Simulation summary

orthorhombic Cd2Hg3Se2Te3 (space group Imm2) | Stillinger-Weber (force field) | lowest optical phonon at the zone centre (negative if imaginary) 34.72 cm⁻¹
β-Ge3N4 (space group P63/m) | PBEsol+D3 (remark: doubtful: it includes the strain energy of another functional's geometry) | energy of formation -0.2 eV/atom; vs experiment: Ge3N4 (phase not stated): formation enthalpy = -15.1 kcal/mol (298 K)
In5GaAlN7 (space group R3m), neutral Al-on-In antisite (site 3 of 5), 42-atom cell | DFT (PBE) | mean outward shift of the defect site's first shell of neighbours -0.214 Å | largest shift of a host atom 0.249 Å
trigonal Zr2AlRu3 (space group P-3m1) | DFT (PBEsol) | bulk modulus 207 GPa
tetragonal Ba2FeTaO6 (space group P4/mmm) | HSE06 hybrid DFT | largest spin moment on one atom 4.232 μB
trigonal SnSSe (space group P3m1), point defect P(Se) (site 2 of 3), site fraction 1/12 | PBE+D3(BJ) | lattice constant a 3.734 Å | lattice constant c 17.95 Å | mean distance from the doped site to its 3 nearest neighbours 2.612 Å | change in volume per atom -0.609 %
rhombohedral MgGeSn2O6 (space group R3) | r2SCAN meta-GGA | volume 12 Å³/atom
hexagonal MoTaS4 (space group P-6m2), point defect Ta(Mo)^{0}, supercell of 24 atoms | PBE+D3(BJ) | mean outward shift of the defect site's first shell of neighbours 0.028 Å | largest shift of a host atom 0.029 Å
orthorhombic Sn2SiGeO8 (space group Imm2) | DFT (PBEsol) | bulk modulus 209 GPa
trigonal CdZn3O4 (space group P3m1), (11-20)-oriented surface, slab thickness = 6.6 Å | r2SCAN meta-GGA | ionization energy 6.1 eV
Sb2Ge3O9 (space group P63/m), sheet, 2 layers | rev-vdW-DF2 | electron affinity 2.6 eV
orthorhombic In3GaP4 (space group Amm2), point defect Sn(Ga), site fraction 1/4 | r2SCAN meta-GGA | calculated widest gap near the Fermi level 0.790 eV | calculated gap between filled and empty levels 0.000 eV; vs experiment: In0.75Ga0.25P (P63mc): band gap = 1.6 eV (nanostructure, 10 K, photoluminescence assigned to band-to-band emission)